Simulation summary

With r2SCAN+D3(BJ), we obtain for LiSO3F (C2/m) ((001) biaxial strain, ε = -0.75%) a lattice parameter a of 8.378 angstrom, a unit-cell parameter b of 7.419 angstrom, a lattice parameter c of 4.703 angstrom, a crystal density of 2.410 g/cm³, a ⟨dNN⟩ of 1.536 angstrom and a shortest bond length from F to its first coordination sphere of 1.570 angstrom. Experimentally, LiSO3F (C2/m) has a = 8.54, b = 7.62, c = 4.98 Å (crystal structure determination, on the paper's own axes).

Calculations on Cd5STe4 (I-4) with HSE yield a lattice parameter a of 10.15 angstrom, a lattice parameter c of 6.425 angstrom, a crystal density of 5.541 g/cm³, a ⟨dNN⟩ of 2.702 angstrom, a shortest bond length from Te to its first coordination sphere of 2.827 angstrom and a longest Te–X distance (X = first-shell neighbor) of 2.848 angstrom.

Calculations on FrAu3S2 (C2/m) with GGA-PBEsol yield a lattice parameter a of 10.70 angstrom, a unit-cell parameter b of 6.184 angstrom, a lattice parameter c of 5.320 angstrom, a crystal density of 8.285 g/cm³, a ⟨dNN⟩ of 2.558 angstrom and an average distance d_avg from S to the 3 nearest atoms of 2.318 angstrom.

Calculations on chalcopyrite MgSiP2 (under 1 GPa) with r²SCAN yield a lattice parameter a of 5.697 angstrom, a lattice parameter c of 10.12 angstrom, a crystal density of 2.313 g/cm³, a ⟨dNN⟩ of 2.314 angstrom, a shortest bond length from Mg to its first coordination sphere of 2.530 angstrom and a longest Mg–X distance (X = first-shell neighbor) of 2.530 angstrom. Measurements on MgSiP2 (chalcopyrite, I-42d) at ambient pressure find a = 5.718 Å (298 K) and a density of 2.296 g/cm³ (X-ray).

With r²SCAN, we obtain for α-MoB2 (P6/mmm) a lattice parameter a of 3.013 angstrom, a lattice parameter c of 3.333 angstrom, a crystal density of 7.449 g/cm³, a ⟨dNN⟩ of 1.963 angstrom and an average distance d_avg from Mo to the 12 nearest atoms of 2.409 angstrom. When MoB2 (P6/mmm) is measured, a = 3.05, c = 3.113 Å (AlB2 type, high-temperature form) and the density is 7780 kg/m³ (AlB2 type).

Calculations on Li5CuO4 (C2/m) ((100) biaxial strain, ε = -1%) with HSE yield a lattice parameter a of 4.637 angstrom, a unit-cell parameter b of 9.054 angstrom, a lattice parameter c of 4.544 angstrom, a crystal density of 2.922 g/cm³, a ⟨dNN⟩ of 1.877 angstrom and a shortest bond length from O to its first coordination sphere of 1.836 angstrom.

Calculations on AgTeF6 (Fm-3m) with r²SCAN yield a lattice parameter a of 8.602 angstrom, a crystal density of 3.647 g/cm³, a ⟨dNN⟩ of 2.028 angstrom, a shortest bond length from F to its first coordination sphere of 1.987 angstrom and a longest F–X distance (X = first-shell neighbor) of 1.987 angstrom.

With r²SCAN, we obtain for HfO2 (Pca21) (-3% uniaxial strain along [001]) a lattice parameter a of 5.253 angstrom, a unit-cell parameter b of 5.044 angstrom, a lattice parameter c of 4.886 angstrom, a crystal density of 10.80 g/cm³, a ⟨dNN⟩ of 2.049 angstrom and a shortest bond length from O to its first coordination sphere of 2.024 angstrom. When unstrained HfO2 (tetragonal, P42/nmc) is measured, the density is 10 g/cm³ (high-temperature form).

With r²SCAN, we obtain for HfMnGe (P-62m) (remark: doubtful: two programs disagree under PBEsol) a lattice parameter a of 6.754 angstrom. In the lab, it shows a = 6.699, c = 3.803 Å.

With r²SCAN, we obtain for Cr2MoVN4 (P3m1) ((0001) biaxial strain, ε = +1.6%) a lattice parameter a of 2.804 angstrom, a lattice parameter c of 10.45 angstrom, a crystal density of 7.162 g/cm³, a ⟨dNN⟩ of 2.069 angstrom, a shortest bond length from N to its first coordination sphere of 2.040 angstrom and a longest N–X distance (X = first-shell neighbor) of 2.136 angstrom.

Calculations on monoclinic wolframite-type CuWO4 (P2/c) (+3% biaxial strain in the (010) plane) with HSE (remark: not the ground state) yield a lattice parameter a of 4.874 angstrom.

Calculations on SiBr4 (I-42m) with HSE06+D3 (remark: doubtful: two programs disagree under rev-vdW-DF2) yield a lattice parameter a of 5.958 angstrom.

With r²SCAN, we obtain for TiCoSi (P-62m) (+1.2% strain applied along the [11-20] axis) a lattice parameter a of 5.979 angstrom, a lattice parameter c of 3.689 angstrom, a crystal density of 5.842 g/cm³, a ⟨dNN⟩ of 2.399 angstrom, a shortest bond length from Si to its first coordination sphere of 2.310 angstrom and a longest Si–X distance (X = first-shell neighbor) of 2.609 angstrom.

With r²SCAN, we obtain for BaCuSn3 (I4mm) a lattice parameter a of 4.946 angstrom, a lattice parameter c of 11.01 angstrom, a crystal density of 6.870 g/cm³, a ⟨dNN⟩ of 2.862 angstrom and an average nearest-neighbor distance for tin atoms of 2.681 angstrom.

With r²SCAN, we obtain for ScVB4 (P6/mmm) a lattice parameter a of 3.033 angstrom, a lattice parameter c of 6.629 angstrom, a crystal density of 4.375 g/cm³ and a ⟨dNN⟩ of 1.972 angstrom.

With r²SCAN, we obtain for GeSi3 (P3m1) (at 4 GPa) a lattice parameter a of 3.813 angstrom, a lattice parameter c of 6.310 angstrom, a crystal density of 3.278 g/cm³, a ⟨dNN⟩ of 2.338 angstrom, a shortest bond length from Ge to its first coordination sphere of 2.351 angstrom and a longest Ge–X distance (X = first-shell neighbor) of 2.380 angstrom.

Calculations on TaMo3 (Immm) with r²SCAN yield a lattice parameter a of 3.185 angstrom, a unit-cell parameter b of 4.499 angstrom, a lattice parameter c of 9.012 angstrom, a crystal density of 12.06 g/cm³, a ⟨dNN⟩ of 2.738 angstrom and an average distance d_avg from Ta to the 14 nearest atoms of 2.941 angstrom.

Calculations on SiGe (P4322) (+2.4% uniaxial strain along [001]) with r²SCAN yield a lattice parameter a of 5.513 angstrom, a lattice parameter c of 5.680 angstrom, a crystal density of 3.874 g/cm³, a ⟨dNN⟩ of 2.394 angstrom, a shortest bond length from Ge to its first coordination sphere of 2.411 angstrom and a longest Ge–X distance (X = first-shell neighbor) of 2.448 angstrom.

Calculations on Sc2PBi (P6_3/mmc) (under 1.5 GPa) with r²SCAN yield a lattice parameter a of 3.894 angstrom, a lattice parameter c of 13.54 angstrom, a crystal density of 6.164 g/cm³ and a ⟨dNN⟩ of 2.741 angstrom.

Calculations on Nb2C (P-3m1) with r²SCAN yield a lattice parameter a of 3.133 angstrom, a lattice parameter c of 4.983 angstrom, a crystal density of 7.754 g/cm³, a ⟨dNN⟩ of 2.197 angstrom and a smallest separation between any niobium atom and another atom of 2.197 angstrom. In experiments on it, a = 3.128, c = 4.974 Å (Mo2C type, pseudohexagonal) and the density is 7.85 g/cm³ (Mo2C type, x-ray).

Calculations on AlSn3Cu2 (Fmm2) (-2.4% uniaxial strain along [010]) with r²SCAN yield a lattice parameter a of 5.409 angstrom, a unit-cell parameter b of 9.030 angstrom, a lattice parameter c of 9.308 angstrom, a crystal density of 7.454 g/cm³, a ⟨dNN⟩ of 2.740 angstrom and a shortest bond length from Sn to its first coordination sphere of 2.759 angstrom.

Calculations on BaAgO2 (P4/mmm) with r²SCAN yield a lattice parameter a of 4.273 angstrom, a lattice parameter c of 3.666 angstrom, a crystal density of 6.878 g/cm³ and a ⟨dNN⟩ of 2.306 angstrom.

Calculations on CuPt-type InAlP2 (under 1 GPa) with r²SCAN yield a lattice parameter a of 4.001 angstrom, a lattice parameter c of 19.65 angstrom, a crystal density of 3.727 g/cm³, a ⟨dNN⟩ of 2.401 angstrom, a shortest bond length from P to its first coordination sphere of 2.345 angstrom and a longest P–X distance (X = first-shell neighbor) of 2.547 angstrom.

Calculations on Ge7C3 (Imm2) with r²SCAN yield a lattice parameter a of 3.519 angstrom, a unit-cell parameter b of 3.548 angstrom, a lattice parameter c of 25.34 angstrom, a crystal density of 5.716 g/cm³ and a ⟨dNN⟩ of 2.119 angstrom.

Calculations on Cu2ZnSiS4 (Pmn21) (+2.25% uniaxial strain along [001]) with r²SCAN yield a lattice parameter a of 7.274 angstrom, a unit-cell parameter b of 6.374 angstrom, a lattice parameter c of 6.253 angstrom, a crystal density of 3.996 g/cm³, a ⟨dNN⟩ of 2.208 angstrom and a shortest bond length from Zn to its first coordination sphere of 2.330 angstrom. Measurements on Cu2ZnSiS4 (Pmn21) find a = 7.437, b = 6.4, c = 6.139 Å (single crystal, 296 K, single-crystal X-ray diffraction, on the paper's own axes). Measurements on unstrained Cu2ZnSiS4 (orthorhombic wurtz-stannite, Pmn21) find a density of 3.94 g/cm³ (observed).

Calculations on KRb3AuICl2 (Pm) with r²SCAN yield a lattice parameter a of 8.327 angstrom, a unit-cell parameter b of 4.790 angstrom, a lattice parameter c of 8.449 angstrom, a crystal density of 3.608 g/cm³, a ⟨dNN⟩ of 3.323 angstrom and a conventional unit cell angle β of 109.5 deg.

Calculations on Se (C2/m) (under 1 GPa) with rVV10 yield a lattice parameter a of 7.220 angstrom, a unit-cell parameter b of 3.929 angstrom, a lattice parameter c of 4.565 angstrom, a crystal density of 4.795 g/cm³, a ⟨dNN⟩ of 2.358 angstrom and a shortest bond length from Se to its first coordination sphere of 2.358 angstrom. When Se (granular) at ambient pressure is measured, the density is 4.8 g/cm³.

Calculations on Ra2SrCaBr8 (C2/m) (+1% strain applied along the [010] axis) with r²SCAN yield a lattice parameter a of 17.51 angstrom, a unit-cell parameter b of 5.473 angstrom, a lattice parameter c of 9.299 angstrom, a crystal density of 4.608 g/cm³, a ⟨dNN⟩ of 3.165 angstrom and a shortest bond length from Sr to its first coordination sphere of 3.123 angstrom.

Calculations on Ba2GaAl (R3m) ((0001) biaxial strain, ε = +3%) with r²SCAN yield a lattice parameter a of 4.631 angstrom, a lattice parameter c of 27.70 angstrom, a crystal density of 3.596 g/cm³, a ⟨dNN⟩ of 3.127 angstrom, a shortest bond length from Al to its first coordination sphere of 2.674 angstrom and a longest Al–X distance (X = first-shell neighbor) of 2.674 angstrom.

With r²SCAN, we obtain for CoPt2NiSi2 (R3m) (+1.5% biaxial strain in the (0001) plane) a lattice parameter a of 3.864 angstrom, a lattice parameter c of 19.13 angstrom, a crystal density of 11.36 g/cm³, a ⟨dNN⟩ of 2.284 angstrom, a shortest bond length from Ni to its first coordination sphere of 2.236 angstrom and a longest Ni–X distance (X = first-shell neighbor) of 2.335 angstrom.

With r²SCAN, we obtain for Mg3ZnCd (Imm2) (under 1 GPa) a lattice parameter a of 4.586 angstrom, a unit-cell parameter b of 7.884 angstrom, a lattice parameter c of 5.636 angstrom, a crystal density of 4.086 g/cm³, a ⟨dNN⟩ of 2.718 angstrom and a shortest bond length from Mg to its first coordination sphere of 2.688 angstrom.

With r²SCAN, we obtain for B2NP (I-42d) ((001) biaxial strain, ε = -1.2%) a lattice parameter a of 4.066 angstrom, a lattice parameter c of 8.169 angstrom, a crystal density of 3.276 g/cm³, a ⟨dNN⟩ of 1.704 angstrom, a shortest bond length from N to its first coordination sphere of 1.634 angstrom and a longest N–X distance (X = first-shell neighbor) of 1.634 angstrom.